First-principles data

Formula & Symmetry & System & expt. & Functional & Remark & Result \\
\hline
YSn$_2$ & Cmcm & under biaxial strain of +2.4% in the (001) plane & - & LAK & - & mean density of states in a window of roughly ±0.2 eV centred on E$_F$ 0.437 states/eV per atom \\
LaCe2In2 & Imm2 & +1.6% uniaxial strain along [100] & - & MS-PBEl & - & mean density of states in a window of roughly ±0.2 eV centred on E$_F$ 1.413 states/eV per atom; spin polarisation in the vicinity of the Fermi level 54.29 %; largest atomic spin magnetic moment 0.877 μ_B \\
HfPt2Se3Te3 & Cm & - & - & MS1 & doubtful: the gap is so narrow that the bands may be inverted & m$_h$* (harmonic average over directions) 0.624 mₑ \\
C$_3$H$_{12}$GaN & R3m & at p = 8 GPa & - & PET-MAD-S 1.6+D3(BJ) (machine-learned potential) & - & minimum optical phonon frequency ω$_{min}$ at the Γ point (imaginary modes negative) -268.7 cm^-1 \\
FePt$_4$Pd & P4/mmm & parallel spin configuration & - & DFT-LDA & - & theoretical electronic band gap 0.00 eV \\
ilmenite-type zinc metasilicate & R-3 & - & - & DFT (PBEsol) & - & isotropic shear modulus μ (Hill approximation) 69.14 GPa; E$_{Hill}$ 186.6 GPa; c$_{11}$ 431.3 GPa; c$_{12}$ 162.9 GPa; c$_{13}$ 99.73 GPa \\
CdAs2 & I4122 & +2% biaxial strain in the (110) plane & - & HSE06+BSE & - & median of the optical transition energies 3.142 eV \\
Nb$_2$CrSi$_6$ & C222 & - & - & MACE-MPA-0 (machine-learned potential) & - & minimum optical phonon frequency ω$_{min}$ at the Γ point (imaginary modes negative) 168.9 cm^-1 \\
CuAlSiTe4 & I-4 & -2% biaxial strain in the (001) plane & - & M06-HF & - & theoretical smallest direct gap 6.858 eV \\
LaY$_3$Hf$_4$O$_{14}$ & R-3m & under biaxial strain of -1.5% in the (0001) plane & - & HSE06 hybrid DFT & - & average volume per atom 12.9 Å³/atom \\
C$_2$Cl$_{16}$Si$_6$ & P-1 & - & - & r2SCAN+rVV10 & - & average volume per atom 24.2 Å³/atom \\
C$_8$H$_8$I$_4$ & P2$_1$/c & uniaxially strained by +1% along [010] & - & DSH & - & theoretical electronic band gap 4.53 eV \\
Cu$_5$Sn & Cmmm & at p = 8 GPa & - & r2SCAN meta-GGA & - & longest Sn bond length in the first coordination shell 2.657 Å; relative change in volume ΔV/V$_0$ -5.006 % \\
CuRhF$_6$ & R-3 & - & - & BEEF-vdW & - & largest atomic spin magnetic moment 0.823 μ_B \\
Cu$_3$Al$_5$ & C2/m & at p = 4 GPa & - & optB88-vdW & - & mean density of states in a window of roughly ±0.2 eV centred on E$_F$ 0.314 states/eV per atom \\
Te2SbAsCl2 & Cm & - & - & OFR2 & - & m$_h$* (harmonic average over directions) 0.697 mₑ \\
MoPtGe & Pnma & - & - & HSE06 hybrid DFT & - & theoretical electronic band gap 0.00 eV \\
Mg3Y4Co2 & P2/m & -0.75% uniaxial strain along [100] & - & DFT (PBEsol) & - & average volume per atom 23.0 Å³/atom \\
H$_4$CoO$_2$F$_2$ & C2/m & - & - & rev-vdW-DF2 & - & net spin moment 0.33 μB/atom \\
Sc2TiO5 & Cmcm & +1.6% biaxial strain in the (001) plane & - & rigid-ion Morse (force field) & - & energy difference ΔE with respect to the unstrained lattice 7.410 meV/atom; mean in-plane stress σ$_∥$ (positive = tensile) 5.654 GPa \\
Li3AgI4 & Pc & - & - & PBEsol+D3(BJ) & doubtful: it includes the strain energy of another functional's geometry & E − E(I-42m ordering) -0.043 meV/atom \\
MnFePtNi & P4mm & - & - & DFT-LDA & not the ground state & net spin moment 1.91 μB/atom \\
Nb$_3$Ru & Pm-3n & uniaxially strained by -0.5% along [111] & - & DFT (PBEsol) & - & average volume per atom 16.6 Å³/atom \\
β-lithium phosphate & - & uniaxially strained by -2% along [100] & unstrained Li3PO4 (Pnma): optical gap = 8.37 eV (single crystal, 78 K, optical absorption edge at K = 100 cm-1) & HSE06 hybrid DFT & - & theoretical smallest direct gap 7.954 eV \\
Zr2Rh4FeNi & Cmmm & - & - & r2SCAN meta-GGA & - & mean density of states in a window of roughly ±0.2 eV centred on E$_F$ 0.490 states/eV per atom; spin polarisation in the vicinity of the Fermi level -45.35 %; largest atomic spin magnetic moment 3.360 μ_B \\
C$_4$H$_{10}$N$_4$S$_2$ & P2$_1$/c & - & - & HSE06+D3 & - & average volume per atom 9.9 Å³/atom \\
ScHfNi4Al2 & P-6m2 & - & - & HSE06 hybrid DFT & - & minimum optical phonon frequency ω$_{min}$ at the Γ point (imaginary modes negative) 112.0 cm^-1 \\
MnRh$_3$O$_8$ & R-3m & - & - & DFT-LDA & - & mean density of states in a window of roughly ±0.4 eV centred on E$_F$ 0.734 states/eV per atom; spin polarisation in the vicinity of the Fermi level 8.34 %; largest atomic spin magnetic moment 2.349 μ_B \\
Sr$_2$Bi$_2$O$_7$ & C2/m & - & - & DFT (PBEsol) & - & isotropic shear modulus μ (Hill approximation) 17.72 GPa; E$_{Hill}$ 48.86 GPa; Poisson's ratio ν$_H$ in the Hill approximation 0.378; speed of sound (longitudinal, polycrystalline) 4.056 km/s; S-wave velocity of the polycrystalline material 1.795 km/s \\
BaTi2O5 & Pnma & -0.8% uniaxial strain along [010] & unstrained BaTi2O5 (C2): volume = 12.70 Å³/atom (293 K, diffraction) & DFT (PBEsol) & - & average volume per atom 13.5 Å³/atom \\
Ti$_5$Se$_4$ & I4/m & - & - & SevenNet-l3i5 (machine-learned potential) & - & c$_{44}$ 48.40 GPa; Poisson's ratio ν$_H$ in the Hill approximation 0.316; speed of sound (longitudinal, polycrystalline) 4.791 km/s; S-wave velocity of the polycrystalline material 2.485 km/s; θ$_D$^el 313.0 K \\
LiH$_4$PCO$_3$ & P2$_1$/c & - & - & r2SCANh & - & theoretical smallest direct gap 7.618 eV \\